Calculated properties

Compound; Space group; Case; experiment; Functional; Remark; Result
Na2PtS2 (sodium platinum sulfide); Immm, No. 71; -; -; r²SCAN+rVV10; -; enthalpy of formation -1.00 eV atom⁻¹
InAlO3; R3c; -; -; r2SCAN; -; calculated energy band gap 3.14 eV
sodium hexafluoroarsenate(V); C2, No. 5; -; -; r2SCAN; -; magnetic moment 0.00 Bohr magnetons per atom
LaCoSi3; I4mm; -; -; phonons alone in PBEsol, at 300 K; -; electron mean free path λ (300 K) 7.2 nm
Ca2MgNi3N3 (calcium magnesium nickel nitride); P4_2/mmc, No. 131; -; -; PBEsol; -; "average linear CTE at room temperature from full quasi-harmonic PBEsol calculations 9.1 ppm/°C; fraction of the positive contribution to thermal expansion canceled by modes with negative Grüneisen parameters at room temperature (PBEsol) 0.0 %"
Sm2CuCoO6 (samarium copper cobalt oxide); R-3, No. 148; -; -; derived from VASP (r²SCAN) and from harmonic phonons (PBEsol); -; C_V per unit volume at 298 K from PBEsol harmonic phonons 3.10 MJ/(m³·K)
intermetallic ZrReRuAl; F-43m, No. 216; -; -; r²SCAN+rVV10; -; "density ρ 10.82 g/cm^3; signed distance to the hull of all other phases (positive above) 304 meV/atom; cohesive energy of the solid 6.43 eV atom⁻¹; electronic density of states at the Fermi level N(E_F) 1.04 per eV per atom"
lithium calcium aluminium fluoride; P-31c, No. 163; -; -; r²SCAN+rVV10; -; magnetic moment 0.00 Bohr magnetons per atom
NaCa2AgSb2 (sodium calcium silver antimonide); P2_1/m, No. 11; -; -; HSE06; -; enthalpy of formation -0.84 eV atom⁻¹
RbKSiO3; P21; -; -; r2SCAN; -; cell volume per atom 16.7 Å^3/atom
cubic perovskite calcium titanium trioxide; -; -; -; a calculation of effective masses (r²SCAN on HSE06's structure, without spin-orbit coupling); -; "hole effective mass in the lightest direction 1.79 m₀; m_h* along the heaviest direction 1.79 m₀; separation ΔE between the top valence band and the next lower band at the hole band edge 0.00 eV; smallest vertical gap to the next band up among states near the conduction band edge 0.00 eV; smallest separation ΔE_min to the next band for near-edge hole states 0.00 eV"
Ni2InSbO6; R3, No. 146; -; -; r²SCAN+U; -; conduction-band effective mass 0.31 m₀
InGaS3; Cmc21; -; -; a calculation of effective masses (r²SCAN on HSE06+D3's structure, without spin-orbit coupling); -; "avg. m_h* 0.90 m₀; DOS effective mass of electrons m_de 0.25 m₀; minimum directional electron effective mass 0.24 m₀; electron effective mass in the heaviest direction 0.28 m₀; energy of the next band above the CBM at the same k-point, relative to the CBM 0.48 eV; density of states effective mass of holes m_dh 3.62 m₀"
RbIBrCl; Pnma; -; -; r²SCAN+rVV10; without LO-TO splitting; highest Γ-point phonon frequency 211 cm⁻¹
Cs2CaSiO4; P2_1/m, No. 11; -; -; r2SCAN; -; signed distance to the hull of all other phases (positive above) -35 meV/atom
LiScBr4; P2/c; -; -; rev-vdW-DF2; -; enthalpy of formation -1.68 eV atom⁻¹
Zr2HIBr5; Amm2, No. 38; wavelength: 633, thickness: 10; -; r2SCAN; -; "lowest plasma energy ħω_p over all polarisations 0.08 eV; photon-energy span of the optically clear window above the lowest-lying plasmon mode 2.00 eV; reflectivity at 633 nm 13 %; LSPR quality factor −ε′/ε″ (λ = 633 nm) 0.00; CIELAB L* 44; a* (CIE 1976 L*a*b*) 0.00"
Cs2TiW3O12; R-3m; -; CsTi0.5W1.5O6 (alloy, Fd-3m): band gap 3.5 eV (diffuse reflectance); HSE06; -; "calculated lowest direct bandgap 4.02 eV; calculated E_g (with SOC) 3.75 eV; density ρ 6.52 g/cm^3"
intermetallic Ti6Ru5Cu4; I4/mmm, No. 139; -; -; r2SCAN; -; cell volume per atom 13.8 Å^3/atom
Rb2MgGeBr6; P-3m1, No. 164; -; -; at 0 K, the Pockels tensor; -; "max. clamped EO coefficient r_ij 0.00 pm/V; max. n³r^S/ε (ε parallel to the field) 0.00 pm/V; constant-strain EO figure of merit n³r in the most favorable direction 0.0 pm/V"
SrOsO3 (strontium osmium oxide); Pm-3m, No. 221; -; -; r2SCAN; -; enthalpy of formation -1.90 eV atom⁻¹
RbTaO2(OH)2; P31m, No. 157; -; -; r²SCAN, static, by perturbation theory; -; "d_powder(ω = 0) 4.78 pm/V; static SHG coefficient d for parallel polarizations in the optimal direction 9.35 pm/V"
intermetallic Mg5HgGa3Al; R3m, No. 160; -; -; r²SCAN, for the best-conducting or the mean polarisation; -; lowest plasmon energy for the electric field along the most conductive direction or averaged over directions 12.92 eV
NaSi2BO6; P43212; -; -; r²SCAN, of the electrons alone, at long wavelengths; -; "n 1.541; birefringence δ 0.001"